DFT results

Compound, Space group, Case, experimental value, Method, Remark, Result
Cs11Sb3O12(O2), P1, spin-paired calculation, -, DFT-r2SCAN, -, volume 27 Å³ per atom
ZnSnSiO5, Pnnm, -, -, DFT-r2SCAN, -, density 4.68 g/cm³; cohesive energy 5.09 eV/atom
Li7Zr16N24, Pmmm, interstitial H, -, DFT-r2SCAN, -, binding energy of one added H atom 1.60 eV; volume that one added H atom takes up 2.1 Å³; change of the cell's net moment with one H atom added 0.00 μB
Ho2W3O12, R-3c, -, -, DFT-HSE06, 4f levels left out, calculated band gap 6.2 eV
Zr3NbMoMnGe3, Imm2, -, -, DFT-r2SCAN, -, calculated band gap 0.0 eV
CsKMnAs2O6, P21, -, -, r²SCAN+U, -, density 3.66 g/cm³
TmV31C31H, C2/m, -, -, DFT-r2SCAN, -, volume 9 Å³ per atom
TaAlSi38C40, Pmm2, -, -, r²SCAN+rVV10, -, energy of formation -0.3 eV per atom
ordered Mg0.75Hg0.25Se, Pmn21, -, -, DFT-HSE06, -, calculated band gap 2.6 eV
ThGeO4, P21/c, -, -, DFT-HSE06, -, calculated band gap 6.0 eV
elpasolite Cs2NaScBr6, Fm-3m, -, -, r²SCAN+rVV10, -, bulk modulus 22 GPa
Zn2Sc3In5Sn2O18, P3, -, -, DFT-r2SCAN, -, density 6.29 g/cm³; energy above competing phases 46 meV/atom; cohesive energy 5.10 eV/atom
AgAu3Sc4O8, Pmma, -, -, DFT-HSE06, -, calculated band gap with spin-orbit coupling 2.91 eV; density 7.55 g/cm³; energy above competing phases 4 meV/atom
Mn4VN5, I4/m, "neutral N vacancy, nitrogen-rich environment", -, DFT-r2SCAN, -, defect formation energy 1.0 eV
Sc6Os6Ga17, Fm-3m, -, -, DFT-r2SCAN, -, shear modulus 69 GPa; Young's modulus 173 GPa
PbHg10TcSe4S8, P1, -, -, r²SCAN+rVV10, -, largest atomic moment 2.09 μB; magnetisation 0.06 T
Ni2TaAl(211) slab, Fm-3m, spin-paired calculation, -, DFT-r2SCAN, -, surface energy 2.5 J/m²
copper(II) niobate (CuNb2O6), Immm, -, -, r²SCAN+U, -, largest atomic moment 0.69 μB; magnetisation 0.00 T; lead of parallel spins over the best other order -6.6 meV per magnetic atom
Cs2TcO3F3, Cmc21, -, -, DFT-HSE06, -, calculated band gap 4.5 eV
Bi3SbS6, Cm, -, -, r²SCAN+rVV10, -, energy of formation -0.4 eV per atom
molybdite (molybdic oxide), -, -, volume = 12.69 Å³/atom (diffraction), r²SCAN+U, -, volume 12 Å³ per atom
RbCuTe(100) slab, Cmcm, -, -, DFT-r2SCAN, -, surface energy 0.1 J/m²
KInH4, Pnma, neutral In vacancy, -, DFT-r2SCAN, -, change of the net moment by a vacancy 1 μB
Ca4Ni11FeO16, P1, -, -, r²SCAN+U, -, largest atomic moment 3.42 μB; magnetisation 0.00 T; lead of parallel spins over the best other order -54 meV per magnetic atom